Calculated properties

Compound & Space group & System & Method & Remark & Result & lab value \\
\hline
orthorhombic Ba$_{3}$Ti$_{2}$SnO$_{9}$ & Pmm2 & - & SevenNet-0 (machine-learned potential) & - & formation energy from the elements -2.84 eV atom⁻¹ & - \\
CdI2-type SnSe$_{2}$ & - & uniaxial strain ε = +1% along [1-100] & PBE+D3(BJ) & without LO-TO splitting & maximum zone-center phonon frequency (no LO-TO splitting) 238 cm-1 & - \\
orthorhombic LaPO$_{4}$ & Cmcm & - & SevenNet-0 (machine-learned potential) & - & cell volume per atom 11.9 A^3/atom & LaPO4 (P21/c): volume = 12.74 Å³/atom (diffraction) \\
orthorhombic YAlPb & Cmcm & - & SevenNet-l3i5 (machine-learned potential) & doubtful: it relaxed to a cell whose proportions differ from the given one's by over 8% & formation energy from the elements -0.38 eV atom⁻¹ & - \\
VCrSe2 & C2/m & +2% biaxial strain in the (001) plane, other dimensions held & SevenNet-l3i5 (machine-learned potential) & doubtful & strain-induced change in total energy 7.450 meV/atom; mean in-plane stress σ$_{∥}$ (positive = tensile) 3.214 GPa & - \\
Ge2CO2 & - & sheet, +3% biaxial strain in its plane & PBEsol & - & calculated energy band gap 1.54 eV & - \\
brookite TiO$_{2}$ & - & biaxial ε$_{∥}$ = +1%, (001) plane & Buckingham (force field) & - & cell volume per atom 10.7 A^3/atom & unstrained TiO2 (Pbca): volume = 10.72 Å³/atom (diffraction) \\
WReS4 & R3m & - & vdW-DF & - & density of states within about 0.2 eV of the Fermi energy 0.664 states/eV per atom & - \\
rhombohedral MgRuAs$_{2}$ & R3m & - & LDA & - & formation energy from the elements 0.19 eV atom⁻¹ & - \\
orthorhombic Ba$_{2}$SnTiO$_{6}$ & Amm2 & +1.5% strain along the [001] axis, no transverse cell relaxation & PBEsol & - & CBM effective mass 0.44 m_0 & - \\
tetragonal ordered Ba$_{0.5}$Ca$_{0.5}$F$_{2}$ & P4/mmm & biaxial ε$_{∥}$ = +2%, (001) plane & LDA & doubtful & harmonic average of the effective mass of holes over crystal directions 2.304 m_0 & - \\
cubic Sr$_{2}$FeCuO$_{6}$ & Fm-3m & - & PBE & - & density of states within about 0.2 eV of the Fermi energy 0.428 states/eV per atom; degree of spin polarisation around E$_{F}$ -36.63 %; maximum local spin moment 2.374 μB & - \\